A15 trivanadium silicide; WC (remark: doubtful: it includes the strain energy of another functional's geometry); energy of formation -0.5 eV/atom; vs measured: formation enthalpy -186 kJ/mol
Mg2HgSTe2 (space group P3m1); DFT (PBEsol); energy of formation -0.7 eV/atom
F5K2OV (space group C2/c); PBE+U; energy of formation -3.0 eV/atom
GeSiO4 (space group P63); DFT (PBE); energy of formation -2.2 eV/atom
Sn2ZnSeTe2 (space group P-3m1); DFT (PBE); energy of formation -0.3 eV/atom
ordered Ca0.5Ba0.5TiO3 (space group P4mm); DFT (PBEsol); energy of formation -3.2 eV/atom
GeHgSb2Te5 (space group P3m1); SevenNet-0 (machine-learned potential) (remark: doubtful: it includes the strain energy of another functional's geometry); energy of formation -0.1 eV/atom
SSbTe2Y2 (space group P-3m1); r2SCAN meta-GGA; energy of formation -1.2 eV/atom
CaCdMo2O8 (space group I-4); DFT (PBE) (remark: doubtful: it includes the strain energy of another functional's geometry); energy of formation -2.1 eV/atom
Co6NbTi (space group P4/mmm); DFT (PBE) (remark: doubtful: it includes the strain energy of another functional's geometry); energy of formation -0.2 eV/atom
Ba2Hf2O5S (space group I4/mmm); SevenNet-0 (machine-learned potential); energy of formation -3.1 eV/atom
In4Mn3PbSr2 (space group P-4m2); DFT (PBE); energy of formation 0.0 eV/atom
Cl2Mg4NSb (space group I-4m2); DFT-LDA; energy of formation -0.9 eV/atom
AlNi2W (space group Fm-3m); DFT (PBE); energy of formation -0.2 eV/atom
C2Cr6Ho3Ni (space group Ama2); DFT (PBE); energy of formation 0.1 eV/atom
Bi4O4SeTe (space group Cmmm); PBEsol+D3 (remark: doubtful: it includes the strain energy of another functional's geometry); energy of formation -1.0 eV/atom
AuGaSe2 (space group P-6m2); PBE+D3(BJ); energy of formation 0.1 eV/atom
GaAsP2Te6 (space group P21); rev-vdW-DF2; energy of formation 0.1 eV/atom
Cs2Pb2Cl5Br (space group Cmmm); DFT (PBEsol); energy of formation -1.5 eV/atom
ordered Cd0.5Zn0.5Se (space group P3m1); DFT (PBE); energy of formation -0.7 eV/atom
ordered Sc0.8In0.2N (space group Immm); DFT-LDA (remark: doubtful: it includes the strain energy of another functional's geometry); energy of formation -1.9 eV/atom
Ir2MgScY4 (space group R-3m); PET-OMat-S (machine-learned potential); energy of formation -0.4 eV/atom
LaPd2Ge2 (space group I4/mmm); PET-OMat-S (machine-learned potential); energy of formation -0.9 eV/atom
GeSi12Sn (space group R3m); PET-MAD-S 1.6 (machine-learned potential); energy of formation 0.1 eV/atom